{"compound": "Ni3Sn4(110) slab", "space_group": "#12", "system": "t_film = 7.6 Å", "method": "MACE-MPA-0 (machine-learned potential)", "surface energy [J/m2]": 1.0}
{"compound": "α-lead monoxide", "system": "atomically thin sheet, 3-layer", "method": "r2SCAN+rVV10", "E_vac − E_VBM [eV]": 4.4}
{"compound": "Sb3GaSe2Te4", "space_group": "Cm", "system": "sheet, 2 layers", "method": "DFT (PBEsol)", "remark": "doubtful", "E_vac − E_VBM [eV]": 4.6}
{"compound": "PdNiSi2", "space_group": "#31", "method": "DFT (PBEsol)", "Debye temperature ΘD from the average sound velocity [K]": 446.2}
{"compound": "NaInS2(11-20) slab", "space_group": "#166", "system": "t_film = 3.8 Å", "method": "DFT (PBE)", "E_vac − E_CBM [eV]": 3.3}
{"compound": "SnSiO4(110) slab", "space_group": "#141", "system": "t_film = 4.6 Å", "method": "DFT (PBE)", "mean NN distance [Å]": 1.749, "film thickness t from the outermost nuclear positions [Å]": 4.338, "closest atom–atom distance [Å]": 1.684}
{"compound": "InGaSb2", "space_group": "#156", "method": "PBE+D3(BJ)", "computed highest occupied to lowest unoccupied eigenvalue gap [eV]": 0.000}
{"compound": "Zr2Zn(100) slab", "space_group": "#139", "system": "t_film = 4.9 Å", "method": "r2SCAN meta-GGA", "work function φ [eV]": 3.4}
{"compound": "rock salt calcium telluride", "method": "DFT-LDA", "atomic volume [Å3/atom]": 30, "lab value": "volume = 31.93 Å³/atom (diffraction)"}
{"compound": "ZnO (zinc(II) oxide)", "system": "film, in (10-10) orientation,, thickness ≈ 11 Å", "method": "HSE06@PBE", "E_vac − E_VBM [eV]": 7.4}
{"compound": "NaLi2H3", "space_group": "#164", "system": "Ca(Na) center, site fraction 1/9", "method": "DFT (PBEsol)", "total spin magnetic moment of the cell [Bohr magnetons]": 1, "largest local magnetic moment (spin contribution) [Bohr magnetons]": 0.119}
{"compound": "tetragonal LaC2", "space_group": "I4/mmm", "system": "(110) surface, 14.0 Å film", "method": "DFT-LDA", "mean density of states in a window of roughly ±0.2 eV centred on EF [states/eV per atom]": 0.281}
{"compound": "CdZnSe2(11-20) slab", "space_group": "#160", "system": "t_film = 6.2 Å", "method": "r2SCAN meta-GGA", "E_vac − E_CBM [eV]": 3.8}
{"compound": "TiCrSi2", "space_group": "#44", "method": "DFT (PBEsol)", "B0 [GPa]": 172}
{"compound": "HfZrNbN3(010) slab", "space_group": "#44", "system": "t_film = 8.9 Å", "method": "optB88-vdW", "work function φ [eV]": 2.8}
{"compound": "LiMg2Pt", "space_group": "#225", "method": "DFT (PBE)", "mean density of states in a window of roughly ±0.2 eV centred on EF [states/eV per atom]": 0.363, "mean Fermi speed [10⁵ m/s]": 8.315}
{"compound": "GaAlN2(11-20) slab", "space_group": "#156", "system": "t_film = 7.9 Å", "method": "DFT (PBE)", "remark": "doubtful: it includes the strain energy of another functional's geometry", "surface energy [J/m2]": 2.0}
{"compound": "WSeTe", "system": "neutral Se(Te) center in a sheet, cell size N_atoms = 36", "method": "r2SCAN meta-GGA", "remark": "doubtful", "E_vac − E_VBM [eV]": 5.0}
{"compound": "NaSrAs(10-10) slab", "space_group": "#189", "system": "t_film = 13.5 Å", "method": "PW91", "remark": "doubtful: it includes the strain energy of another functional's geometry", "surface energy [J/m2]": 0.7}
{"compound": "TiSnSe", "space_group": "P3m1", "method": "DFT (PBEsol)", "mean density of states in a window of roughly ±0.2 eV centred on EF [states/eV per atom]": 0.595, "mean Fermi speed [10⁵ m/s]": 4.104}
{"compound": "Ba2TaSnO6", "space_group": "#123", "system": "In(Sn) center, site fraction 1/4", "method": "DFT-LDA", "remark": "doubtful: it includes the strain energy of another functional's geometry", "energy of substitution [eV]": -1.1}
{"compound": "Sb3GaSe4Te2", "space_group": "#8", "method": "r2SCAN+D3(BJ)", "average interlayer spacing [Å]": 9.680}
{"compound": "zinc-blende SiGe", "space_group": "F-43m", "system": "(110) surface, 9.9 Å film, hydrogen-capped", "method": "HSE06 hybrid DFT", "computed Eg [eV]": 1.8, "lab value": "Si0.5Ge0.5 (alloy, amorphous): optical gap = 1.43 eV (film, hydrogenated a-Si,Ge:H, about 50 at.% Ge, magnetron sputtered, Tauc plot)"}
{"compound": "GaAlNP", "space_group": "R3m", "system": "(11-20) surface, 8.7 Å film", "method": "r2SCAN meta-GGA", "E_vac − E_CBM [eV]": 4.4}